DFT results

Q: What does BEEF-vdW give for Li2O (Fm-3m) (+1.5% uniaxial strain along [001])?
A: The V/N is 8 Å³ per atom.
In experiments on unstrained Li2O (Fm-3m), the volume is 8.18 Å³/atom (diffraction).

Q: What does MACE-MPA-0 (machine-learned potential) give for Ba2Sc2O5 (C2/m)?
A: The V/N is 17 Å³ per atom.

Task: estimate the HSE06 result for PtLiAgSb (F-43m) (on the lattice of PtPdAgSb).
Answer: calculated electronic band gap 0.0 eV

Q: What does MACE-MPA-0 (machine-learned potential) give for ZrAu (P4/nmm) (remark: without LO-TO splitting)?
A: The maximum zone-center phonon frequency (no LO-TO splitting) is 198 1/cm.

Q: What does AFQMC give for LiBrF4 (I-4)?
A: The cohesive energy Ec is 2.652 eV/atom.

Task: estimate the PBEsol result for PbAl2Si2O8 (P-3).
Answer: V/N 14 Å³ per atom

Q: What does PBEsol give for BaNbP2O8 (C2/m)?
A: The compression modulus is 60 GPa.

Q: What does HSE06 give for NaBrF2 (P63/mmc) (at 16 GPa)?
A: The calculated electronic band gap is 2.2 eV.

Q: What does r²SCAN+SOC give for ScHf3Zr2 (P-62m)?
A: The V/N is 23 Å³ per atom.

Q: What does HISS give for Sc4ZrTiIn6 (I4/mmm)?
A: The calculated electronic band gap is 0.0 eV.

Task: estimate the PBEsol result for MoTiSiGe3 (C2) (remark: without LO-TO splitting).
Answer: maximum zone-center phonon frequency (no LO-TO splitting) 344 1/cm

Q: What does r2SCAN give for Si5GeSn4 (I-4m2) (at 4 GPa)?
A: The calculated electronic band gap is 0.4 eV.

Q: What does PBEsol give for Zr2Ag3 (P4/nmm) (+2% biaxial strain in the (100) plane) (remark: doubtful)?
A: The ΔE vs. the undeformed cell is 3.203 meV per atom.

Q: What does HSE06 give for CaBiO3 (R3)?
A: The calculated electronic band gap is 3.1 eV.

Task: estimate the PBEsol result for HfTa3Si2 (Fmm2) (remark: without LO-TO splitting).
Answer: maximum zone-center phonon frequency (no LO-TO splitting) 418 1/cm

Task: estimate the r2SCAN result for ZrTaAlC (P-6m2).
Answer: density 8.268 g/cm3, average distance from each atom to its closest neighbor 2.400 Å, length of lattice vector a 3.180 Å, c-axis lattice parameter 14.27 Å and avg. NN distance at the Zr site (3 neighbors) 2.279 Å